First-principles data

C [Fd-3m], -1% biaxial strain in the (001) plane
functional: revPBE
CBM effective mass: 0.40 m0
measured: unstrained C (diamond, Fd-3m): electron mass = 0.386 m_e (single crystal, conductivity, time-resolved cyclotron resonance)

beta-Si3N4, started as P63/m
functional: r2SCAN meta-GGA
theoretical VBM–CBM gap: 4.99 eV
measured: Si3N4 (amorphous): band gap = 5.0 eV (298 K)

CdPb [P4/mmm]
functional: DFT-LDA
remark: doubtful: it includes the strain energy of another functional's geometry
enthalpy of mixing ΔH_mix with respect to pure Fm-3m lead and Fm-3m cadmium: 74.54 meV per atom

BeZnS2 [P3m1], +3% uniaxial strain along [0001]
functional: WC
remark: doubtful
CBM effective mass: 0.24 m0

ScAl2N3 [I-4m2]
functional: DFT (PBE)
CBM effective mass: 0.47 m0

vacancy-ordered double perovskite Rb2SnCl6 [Fm-3m]
functional: DFT (PBEsol)
bulk elastic modulus: 13 GPa

TiCuAl2 [P3m1]
functional: rev-vdW-DF2
remark: doubtful
average vF: 2.672 10⁵ m/s

RuCoSi2 [P4/mmm]
functional: vdW-DF
volume per atom: 12.3 Å³ per atom

MgZnSe2 [R3m]
functional: DFT (PBE)
lowest ω_opt(Γ) (< 0 if imaginary): 53.81 1/cm

zinc-blende LiI [F-43m]
functional: HSE06 hybrid DFT
theoretical VBM–CBM gap: 5.50 eV
measured: LiI (NaCl structure, Fm-3m): band gap = 6.1 eV

GaAlP2 [P-4m2]
functional: r2SCAN meta-GGA
harmonic mean of the directional hole effective masses: 0.298 m0

RbO3Br [R3m]
functional: PET-OMAD-S (machine-learned potential)
volume per atom: 17.8 Å³ per atom

La3ScN [Pm-3m]
functional: MACE-MPA-0 (machine-learned potential)
lowest ω_opt(Γ) (< 0 if imaginary): 56.08 1/cm

HfBe7 [P-6m2]
functional: PET-OMAD-S (machine-learned potential)
formation energy: 0.23 eV atom⁻¹

CsNa3I4 [Pm-3m]
functional: DFT (PBEsol)
remark: doubtful: the cell and its end members may not have kept one structure
E_mix (ref. NaI and CsI, both Fm-3m): 108.4 meV per atom

GaB2N2P [P3m1]
functional: PET-OMat-S (machine-learned potential)
bulk elastic modulus: 181 GPa

rock-salt MgSe [Fm-3m]
functional: DFT (PBE)
formation energy: -1.24 eV atom⁻¹
measured: formation enthalpy = -272 kJ/mol, or -1.41 eV/atom (NaCl type (B1), 298 K)

NbRuAl2 [I-4m2]
functional: r2SCAN+SOC
DOS within ~0.2 eV of EF: 0.479 states/eV per atom
average vF: 4.103 10⁵ m/s

CdAlInSe4 [I-4]
functional: DFT (PBEsol)
crystallographic density Dx: 5.104 g/cm³
average nearest-neighbor distance: 2.471 Å
a: 5.718 Å
lattice constant c: 11.34 Å
avg. distance from Al to its 4 NNs: 2.409 Å
avg. distance from In to its 4 NNs: 2.608 Å

Rh [Fm-3m]
functional: r2SCAN+rVV10
volume per atom: 13.7 Å³ per atom
measured: volume = 13.75 Å³/atom (diffraction)

beta-Li3Sb, -0.8% uniaxial strain along [110]
functional: DFT (PBEsol)
volume per atom: 17.0 Å³ per atom
measured: unstrained Li3Sb (Fm-3m): volume = 17.75 Å³/atom (diffraction)

NaCl-type BaS, +1.5% biaxial strain in the (111) plane
functional: DFT (PBEsol)
volume per atom: 32.4 Å³ per atom
measured: unstrained BaS (Fm-3m): volume = 32.58 Å³/atom (diffraction)

TaMoN [P3m1]
functional: r2SCAN meta-GGA
volume per atom: 12.8 Å³ per atom
measured: TaMoN (P4/nmm): volume = 12.34 Å³/atom (diffraction)

VNbCN [P3m1]
functional: r2SCAN meta-GGA
ρph(300 K) in the ab plane: 27.89 μΩ·cm
c-axis electron-phonon resistivity at 300 K: 31.93 μΩ·cm
electron-phonon coupling strength λ: 0.598
mean free path le of conduction electrons at 300 K: 3.938 nm